When RbNbWO6 [Imma] is calculated with DFT (r2SCAN), the volume is 15.5 Å³/atom.

When Ru2Cu5Al5 [R3] (under biaxial strain of +2% in the (0001) plane) is calculated with DFT-PBEsol, the density of states within about 0.4 eV of the Fermi level is 0.451 states/eV per atom.

When FeCr2Te4 [Fd-3m] is calculated with DFT-PBEsol, the density of states within about 0.4 eV of the Fermi level is 0.659 states/eV per atom, the spin polarisation near the Fermi level is 67.97 % and the largest spin moment on one atom is 2.779 μB.

When Zr3N [P6322] is calculated with SevenNet-l3i5 (machine-learned potential), the formation energy is -1.00 eV/atom.

When Ni [Fm-3m] (spins alternating (111) planes) is calculated with DFT-PBEsol, the volume is 10.3 Å³/atom. As measured, Ni (Fm-3m) has a volume of 10.94 Å³/atom (diffraction).

We ran DFT-PBE on ordered Hf0.8Ti0.2N [I4/mmm] and found that its computed band gap is 0.00 eV.

When rutile NiF2 [P4_2/mnm] is calculated with PET-OMat-S (machine-learned potential), the shear modulus (Hill average) is 45.59 GPa, the Young's modulus (Hill average) is 120.1 GPa, the Poisson's ratio (Hill average) is 0.317, the longitudinal speed of sound in a polycrystal is 6.046 km/s, the transverse speed of sound in a polycrystal is 3.131 km/s and the elastic Debye temperature is 462.2 K. In experiments on it, the shear modulus is 45.9 GPa (rutile, 300 K, Hill average from single-crystal elastic constants, ultrasonic pulse), the Poisson's ratio is 0.331 (rutile, 300 K, Hill average from single-crystal elastic constants, ultrasonic pulse), the longitudinal speed of sound is 6.147 km/s (rutile, 300 K, isotropic Hill average from single-crystal elastic constants, ultrasonic pulse), the transverse speed of sound is 3.088 km/s (rutile, 300 K, isotropic Hill average from single-crystal elastic constants, ultrasonic pulse) and the Debye temperature is 459 K (single crystal, from elastic constants).

When CaGa [Cmcm] is calculated with rSCAN (remark: doubtful), the mean Fermi velocity is 5.635 10⁵ m/s.

We ran DFT-PBEsol on Heusler Rh2CuSn [Fm-3m] (under biaxial strain of +2.4% in the (001) plane) and found that its lowest optical phonon at the zone centre (negative if imaginary) is 147.3 cm⁻¹.

When 10H-ZnS (under biaxial strain of +0.8% in the (10-10) plane) is calculated with DFT-PBEsol, the lattice constant c is 31.20 Å, the density is 4.167 g/cm³, the mean distance to the nearest neighbour is 2.323 Å, the shortest distance from Zn to its first shell of neighbours is 2.323 Å, the longest distance from Zn to its first shell of neighbours is 2.335 Å and the strain normal to the (10-10) plane is -0.644 %. As measured, unstrained ZnS (phase not stated) has a density of 4.1 g/cm³ (Ag-activated, small amount). As measured, unstrained ZnS (wurtzite 10H, P63mc) has a = 3.824, c = 31.2 Å.

When ordered Si0.5Ge0.375Sn0.125 [P3m1] is calculated with SCAN, the density of states within about 0.2 eV of the Fermi level is 0.059 states/eV per atom.

When Pd2PtNi5 [Cmmm] is calculated with MACE-MPA-0 (machine-learned potential), the formation energy is 0.01 eV/atom.

We ran LAK on BaSrSn2Se6 [Imm2] (remark: doubtful: it includes the strain energy of another functional's geometry) and found that its formation energy is -0.98 eV/atom.

When erniggliite (Tl2As2SnS6) (under biaxial strain of +2.4% in the (0001) plane) is calculated with DFT (r2SCAN), the volume is 26.8 Å³/atom. Experiment gives unstrained Tl2As2SnS6 (P-3) a volume of 25.17 Å³/atom (diffraction).

We ran hybrid DFT (HSE06) on CuGaAsBr [I212121] and found that its computed band gap is 1.03 eV.

When 4H-Ge (applied [1-100]–[0001] shear of +1.12%) is calculated with GFN1-xTB (tight binding) (remark: without LO-TO splitting), the highest zone-center phonon frequency is 230 cm-1. Measurements on unstrained Ge (diamond, Fd-3m) find a highest zone-centre phonon of 300.7 cm⁻¹ (single crystal, 298 K, Raman scattering).

When Ti2Sn3O10 [P-42_1m] is calculated with DFT-PBE, the volume is 11.8 Å³/atom.

We ran DFT-PBEsol on hcp Cd (under biaxial strain of -1.5% in the (0001) plane) and found that its lattice constant a is 2.882 Å, its mean distance to the nearest neighbour is 2.882 Å and its shortest distance from Cd to its first shell of neighbours is 2.882 Å. In experiments on unstrained Cd (hexagonal, P63/mmc), a = 2.979, c = 5.619 Å.

When NaBiO3 [R3c] is calculated with DFT (r2SCAN), the lowest optical phonon at the zone centre (negative if imaginary) is 151.1 cm⁻¹.

When Cr3Si-type Ti3Hg is calculated with DFT (r2SCAN) (remark: doubtful: the average over energy may be far from the value at the Fermi level itself, and can even change the other way), the density of states within about 0.2 eV of the Fermi level is 0.816 states/eV per atom.

We ran PBE+D3(BJ) on InCu3O2 [Pmma] (P = 16 GPa) and found that its density of states within about 0.4 eV of the Fermi level is 0.187 states/eV per atom.

When Mg2GeSiO6 [Cc] is calculated with SevenNet-l3i5+D3(BJ) (machine-learned potential), the formation energy is -2.53 eV/atom.

When TaSiC2 [P3m1] is calculated with PET-MAD-S 1.6 (machine-learned potential), the volume is 12.3 Å³/atom.

We ran DFT-PBEsol on Zr3NiSi4 [Pm] and found that its mean distance from the Ni site to its 7 nearest neighbours is 2.466 Å.

When ordered Ge0.75Si0.25 [P-4m2] (uniaxial strain ∥ [001]: -1%) is calculated with DFT-PBE, the volume is 22.7 Å³/atom.

When Sr3MnTa2O9 [P-3m1] is calculated with PBE+U, the lattice constant a is 5.772 Å and the lattice constant c is 7.117 Å.

When YHfC2 [R-3m] is calculated with DFT (LDA), the volume is 13.5 Å³/atom.

When NaBiO2 [C2/c] is calculated with PET-OMAD-S (machine-learned potential), the volume is 15.3 Å³/atom. In experiments on it, the volume is 15.60 Å³/atom (diffraction).

When LuTaO4 [I-4m2] (on the lattice of ScTaO4) is calculated with LAK, the computed band gap is 3.39 eV.

When KCo2Mg9 [P6/mmm] is calculated with MACE-MPA-0 (machine-learned potential), the bulk modulus is 24 GPa.

We ran r2SCAN+SOC on Li2HgBi [F-43m] and found that its density of states within about 0.2 eV of the Fermi level is 0.654 states/eV per atom and its mean Fermi velocity is 4.250 10⁵ m/s.

We ran PET-OMat-S (machine-learned potential) on MgHgZn2Te4 [P-4m2] (-2.25% uniaxial strain along [100], other dimensions held) (remark: without LO-TO splitting) and found that its highest zone-center phonon frequency is 280 cm-1.